Ba2MgWO6 (Fm-3m): theory against experiment

Thermal expansion at 300 K
- calculated, a learned potential, quasi-harmonic to first order, on a structure that the potential relaxed and DFT didn't: 9.9 10⁻⁶/K
- measured: 12 10⁻⁶/K (cubic perovskite, 298 to 1473 K)
- measured: 11.9 10⁻⁶/K (298 to 1473 K, high-temperature X-ray diffraction)